With CHGNet 0.3.0+D3(BJ) (machine-learned potential), we obtain for GeH3BCl5NSi [No. 11] (at a pressure of 3 GPa) a cell volume per atom of 16.4 Å^3/atom. With PET-MAD-S 1.6 (machine-learned potential), we obtain for BaMg2Si2O7 [No. 15] a cell volume per atom of 13.2 Å^3/atom. In the lab, BaMg2Si2O7 (C2/c) shows a volume of 13.19 Å³/atom (diffraction). Calculations on AgMoP2S6 [No. 13] with rev-vdW-DF2 yield a cell volume per atom of 19.8 Å^3/atom. With DFT (r2SCAN), we obtain for Cd6SnS3Se4 [No. 8] ((001)-plane biaxial strain: +1%) a cell volume per atom of 22.7 Å^3/atom.